First-principles data

PBEsol gives the (100) face of ScRhPtSn in I-4m2 (4.2 Å thin film) a calculated band gap of 0.0 eV. HSE06 gives the (001) face of FeCo₄Ni₄ in I4/mmm (5.2 Å thin film) a calculated band gap of 0.0 eV. HSE06 gives Ag4Cd2Ge2SeSTe6 in Pm a calculated band gap of 0.5 eV. HSE06 gives the (11-20) face of HfTi₃As₂P₂ in P3m1 (5.3 Å thin film) a calculated band gap of 0.0 eV. HSEsol predicts that YAgSi in Pnma has a calculated band gap of 0.0 eV. LDA predicts that the (100) surface of CaIrSn in P4/nmm (11.0 Å film) has a calculated band gap of 0.0 eV. PBEsol gives a (100) film of LaZn2GaAl (about 10 Å thick ({100} on the underlying tetragonal axes), with Pb for the outermost Al) a calculated band gap of 0.0 eV. HSE06 gives the (001) face of SrP₂ in P2₁/c (8.9 Å thin film) (remark: doubtful: the cells may differ in a second way, such as a distortion that only some of them made, so their differences needn't come from the stated change) a calculated band gap of 0.9 eV. In the lab, bulk SrP2 (P21/c) shows a band gap of 1.3 eV (UV-vis spectroscopy).